First-principles data

Task: estimate the r²SCAN result for RuMn₃Lu₂Si₄ in C2/m, #12.
Answer: volume 16.0 Å³ per atom

Q: What does r²SCAN+rVV10 give for K4ZnSb2 in R-3m?
A: The volume is 41.8 Å³ per atom.

Task: estimate the r²SCAN+rVV10 result for K2ZnBi2 in Ibam.
Answer: magnetic moment 0.00 μB per atom

Q: What does r²SCAN give for FeUSi in Pnma, #62?
A: The formation energy is -0.33 eV per atom.

Q: What does r²SCAN+rVV10 give for YbLaAs in P4/nmm, #129?
A: The formation energy is -1.14 eV per atom.

Q: What does r²SCAN give for CuCs₂Sb in Cmcm, #63 (temperature: 300, doping: 20)?
A: The conductivity mass with 10²⁰ electrons per cm³ at 300 K is 0.59 mₑ, the complexity factor with 10²⁰ electrons per cm³ at 300 K is 7.1, the peak power factor with electrons at 300 K for 10 fs along the best axis is 33.2 μW/(cm K²), the conductivity mass with 10²⁰ holes per cm³ at 300 K is 2.97 mₑ, the complexity factor with 10²⁰ holes per cm³ at 300 K is 1.3 and the peak power factor with holes at 300 K for 10 fs along the best axis is 23.6 μW/(cm K²).

Task: estimate the r²SCAN result for CrGaSe₃ in Pnma, #62.
Answer: largest atomic moment 2.94 μB, magnetisation 0.00 T and lead of parallel spins over the best other order -3 meV per magnetic atom

Task: estimate the r²SCAN result for Sc2NiB2 in Immm.
Answer: bulk modulus 154 GPa

Q: What does HSE06 give for Ruddlesden–Popper Zr₂Ba₃O₇?
A: The calculated least direct gap is 4.86 eV.

Task: estimate the GGA-PBE result for Chevrel-phase Mo₆SrS₈.
Answer: volume 19.3 Å³ per atom
Experiment gives it a volume of 18.84 Å³/atom (diffraction).

Q: What does GW (G0W0@r²SCAN) give for Ca₂SiP₄ in I4̄2d, #122?
A: The calculated band gap is 1.55 eV.

Q: What does r²SCAN give for SnRhLa in C2/m, #12?
A: The volume is 24.5 Å³ per atom.

Task: estimate the a Pourbaix diagram (r²SCAN+rVV10, with tabulated energies of ions and oxides) result for defect chalcopyrite HgGa2Se4 in I-4.
Answer: largest share of its atoms other than O and H that dissolve or leave as gas at pH 1 from −0.7 to 0.7 V 86 %, volume of the solids with oxygen that it turns into where it is least stable at pH 1 from −0.7 to 0.7 V, over its own 0.0 and largest driving force to decompose in water at pH 1 from −0.7 to 0.7 V 0.67 eV per atom

Task: estimate the r²SCAN+U result for CoCrO₅P in Imma, #74.
Answer: spin polarisation of a current along its best direction 0.0 %, largest altermagnetic splitting 0.00 eV, mean altermagnetic splitting 0.000 eV and lead of the best altermagnetic order over the best other -3.0 meV per magnetic atom

Task: estimate the r²SCAN result for M'-LuTaO4 in P2/c.
Answer: bulk modulus 134 GPa

Task: estimate the r²SCAN result for Pt₂RhBa₃As₃ in P6̄2m, #189.
Answer: volume 25.9 Å³ per atom